Simulation summary

When MgGa3 (space group Pm-3m) (on the lattice of LuGa3) is calculated with BLYP, the elastic tensor component C44 is 3.13 GPa, the Poisson's ratio (Hill) is 0.438, the longitudinal wave velocity of the polycrystalline aggregate is 3.034 km s⁻¹, the polycrystalline transverse sound velocity is 1.006 km s⁻¹ and the θD from elastic constants is 125.1 K. When MnFePd3Pt3 (space group P2/m) is calculated with DFT-LDA, the DOS near EF (about ±0.2 eV) is 0.841 states/eV per atom, the spin polarization ratio near the Fermi energy is -4.21 % and the maximum local spin moment is 3.621 μB. When TiNi3Al8 (space group C222) is calculated with GGA-PBEsol, the atomic volume is 14.9 Å^3/atom. We ran GLLB-SC on a two-dimensional structure of WMoSe4 (isotropic in-plane strain of +1%) and found that its conduction-band effective mass is 0.38 m_e. When 2H-WSe2 (space group P63/mmc) (-1.2% biaxial strain in the (0001) plane) is calculated with r2SCAN+D3(BJ)-ATM, the atomic volume is 20.4 Å^3/atom. In the lab, unstrained WSe2 (P63/mmc) shows a volume of 20.15 Å³/atom (diffraction). When SrFe3NiB (space group P6/mmm) is calculated with GGA-PBE, the maximum local spin moment is 2.190 μB. When TiMoCu4 (space group F-43m) is calculated with PET-OMat-S (machine-learned potential), the lowest ω_opt(Γ) (< 0 if imaginary) is 99.96 cm-1. When a two-dimensional structure of ZnHgBr4 (isotropic in-plane strain of +3.6%) is calculated with SCAN, the E_vac − E_CBM is 5.03 eV. We ran RPBE on InGa2As3 (space group I-4m2) (+1.6% biaxial strain in the (001) plane) and found that its atomic volume is 27.4 Å^3/atom. We ran SevenNet-l3i5 (machine-learned potential) on LiI (space group Fm-3m) and found that its atomic volume is 27.3 Å^3/atom. Measurements on it find a volume of 27.00 Å³/atom (diffraction). We ran MACE-MPA-0 (machine-learned potential) on Co3Ag2Cu (space group P3m1) (+0.8% isotropic strain within the (0001) plane) and found that its strain energy is 1.594 meV per atom and its direction-averaged in-plane stress σip (positive for tension) is 2.283 GPa. When LaBN2 (space group P-1) is calculated with GGA-PBEsol, the lattice parameter a is 6.551 Å, the lattice constant b is 6.828 Å, the c is 7.756 Å, the ρ is 5.952 g/cm3, the mean NN distance is 1.706 Å and the shortest La–neighbor distance in the first coordination shell is 2.377 Å. Measurements on it find a = 6.613, b = 6.87, c = 7.798 Å (diffraction, on the paper's own axes). We ran GGA-PBEsol on GaAlInP3 (space group P3m1) (50% unlike-species pairs, P3m1 ordering) and found that its atomic volume is 21.9 Å^3/atom. We ran GGA-PBE on Pt3Se4Te2 (space group P-3m1) (remark: doubtful: it includes the strain energy of another functional's geometry) and found that its E_f is -0.33 eV per atom. We ran PBE+D3(BJ) on WMoSSe3 (space group Cm) (-0.8% isotropic strain within the (100) plane) (remark: doubtful) and found that its conduction-band effective mass is 0.50 m_e. When GeSc2Te4 (space group R-3m) is calculated with GGA-PBEsol, the atomic volume is 28.9 Å^3/atom.